{"formula": "Au2Pd3Mg3", "sg": "Pmmm", "xc": "r2SCAN meta-GGA", "atomic volume [A^3/atom]": 16.1}
{"formula": "Sn3Ni4La2Ge", "sg": "P-4m2", "xc": "r2SCAN meta-GGA", "formation energy [eV/atom]": -0.57}
{"formula": "moganite-type AlPO4", "sg": "P2/c", "case": "interstitial Cl", "xc": "r²SCAN, against HSE06's band edges", "donor CTL below the CB minimum [eV]": 5.26, "E_A − E_V [eV]": 2.59, "deepest defect energy level (above the VBM or below the CBM, whichever is closer) [eV]": 2.59}
{"formula": "Cs4LaSc3P8S28", "sg": "C2", "xc": "HSEsol", "calculated energy gap [eV]": 3.15}
{"formula": "AlLi3H6", "sg": "R-3", "xc": "HSE06 hybrid DFT", "magnetic moment [μB per atom]": 0.00}
{"formula": "PbNiMg4", "sg": "P4/nbm", "case": "(001) surface plane", "xc": "the study of adsorption in HSE06+D4 (starting from r²SCAN's structures)", "adsorption energy of chlorine from HSE06 with the D4 dispersion correction [eV]": -1.89, "OH adsorption energy (HSE06+D4) [eV]": -1.56, "HSE06+D4 adsorption energy difference ΔE_Cl* − ΔE_OH* [eV]": -0.326}
{"formula": "K4Fe4P5O20", "sg": "Cc", "xc": "r²SCAN+U", "magnetic moment [μB per atom]": 0.00}
{"formula": "AlNb3N", "sg": "Cmcm", "xc": "r2SCAN meta-GGA", "magnetic moment [μB per atom]": 0.00}
{"formula": "Hg3Th", "sg": "P63/mmc", "case": "(10-10) surface plane", "xc": "r2SCAN meta-GGA", "WF [eV]": 3.98}
{"formula": "wurtz-stannite GaCd2AgS4", "xc": "r2SCAN meta-GGA", "atomic volume [A^3/atom]": 23.5, "observed": "volume 23.30 Å³/atom (293 K, diffraction)"}
{"formula": "La4Ti3O12", "sg": "R-3", "xc": "HSEsol", "calculated energy gap [eV]": 4.60, "observed": "optical gap 3.9 eV (at an unstated temperature, from a diffuse-reflectance Tauc plot, on a powder)"}
{"formula": "ordered Hg0.2Zn0.8Se", "sg": "I-4", "xc": "HSE06 hybrid DFT", "calculated energy gap [eV]": 1.84}
{"formula": "Sillén-type BaBiO2Br", "sg": "Cmcm", "xc": "r²SCAN+rVV10", "crystal density [g cm⁻³]": 6.71, "energy relative to the most stable decomposition products [meV atom⁻¹]": -76, "E_coh per atom [eV/atom]": 4.58}
{"formula": "CuK2AsSe4", "sg": "Fddd", "case": "v_{Cu}^{×}, at the Cu-rich extreme", "xc": "r2SCAN meta-GGA", "formation energy E_f [eV]": 0.33}
{"formula": "In2TeSe4", "sg": "I4/m", "case": "(121) surface", "xc": "r²SCAN+rVV10", "γ_surf [J/m2]": 0.43}
{"formula": "Sc4RhIn3", "sg": "Im-3m", "case": "(111) surface", "xc": "r2SCAN meta-GGA", "γ_surf [J/m2]": 1.14}
{"formula": "Mg3Ni4Si4N3", "sg": "I4/mmm", "xc": "r2SCAN meta-GGA", "magnetic moment [μB per atom]": 0.00}
{"formula": "CdCuAgSiTe4", "sg": "I-4", "case": "(102) surface plane", "xc": "r²SCAN+rVV10", "γ_surf [J/m2]": 0.49}
{"formula": "ordered HgTe0.875S0.125", "sg": "F-43m", "xc": "r²SCAN+rVV10", "magnetic moment [μB per atom]": 0.00}
{"formula": "Rh3HoB2", "sg": "P6/mmm", "xc": "r2SCAN meta-GGA", "shear modulus μ [GPa]": 116, "tensile modulus [GPa]": 297}
{"formula": "Nd2LiSi2", "sg": "P4/mbm", "xc": "r2SCAN meta-GGA", "shear modulus μ [GPa]": 39, "tensile modulus [GPa]": 97}
{"formula": "Zn4CaO5", "sg": "Cmc21", "case": "(110) surface plane", "xc": "r²SCAN+rVV10", "semilocal EA [eV]": 3.53, "ionisation energy I at the semilocal level [eV]": 5.25}
{"formula": "Sc5As4Se", "sg": "Immm", "xc": "r2SCAN meta-GGA", "atomic volume [A^3/atom]": 20.5}
{"formula": "La10Se19", "sg": "P42/n", "case": "(001) surface plane", "xc": "the study of adsorption in HSE06+D4 (starting from r²SCAN+rVV10's structures)", "adsorption energy of oxygen from HSE06 with the D4 dispersion correction [eV]": 1.07, "adsorption energy of sulfur from HSE06 with the D4 dispersion correction [eV]": 0.12, "HSE06+D4 adsorption energy difference (O minus S) [eV]": 0.946}
{"formula": "RuTh2", "sg": "C2/m", "case": "(20-1) surface plane", "xc": "r2SCAN meta-GGA", "r²SCAN ΔE_ads(F) [eV]": -3.027}
{"formula": "Zn2La2O5", "sg": "Pnma", "case": "(100) surface plane", "xc": "the study of adsorption in HSE06 (starting from r²SCAN's structures)", "HSE06 adsorption energy of CO [eV]": -0.97}
{"formula": "Ga4Pd6Sr", "sg": "P-6m2", "case": "(11-21) surface plane", "xc": "r2SCAN meta-GGA", "γ_surf [J/m2]": 1.26}
{"formula": "Nb2SrO4", "sg": "Pbcm", "xc": "HSEsol", "magnetic moment [μB per atom]": 0.00}
{"formula": "ScNd2Si2", "sg": "P4/mbm", "case": "(210) surface plane", "xc": "r2SCAN meta-GGA", "γ_surf [J/m2]": 1.33}
{"formula": "SnLa3", "sg": "Pm-3m", "xc": "r2SCAN meta-GGA", "remark": "the magnetic order is undecided", "maximum local magnetic moment [Bohr magnetons]": 0.18, "μ_0M [T]": 0.07, "absolute value of the spin polarization at E_F [%]": 8, "energy by which FM order is favored over the best competing order [meV per magnetic atom]": 2}
{"formula": "Zr2La2O7 pyrochlore", "xc": "HSE06 hybrid DFT", "smallest vertical energy difference, up to 5 eV, between the electron band and the next band near the conduction band edge in HSE06 [eV]": 0.67}
{"formula": "Ni12Gd6Si4H", "sg": "Im-3m", "xc": "r2SCAN meta-GGA", "remark": "the magnetic order is undecided", "maximum local magnetic moment [Bohr magnetons]": 6.99, "μ_0M [T]": 1.48, "absolute value of the spin polarization at E_F [%]": 47, "energy by which FM order is favored over the best competing order [meV per magnetic atom]": 2.9}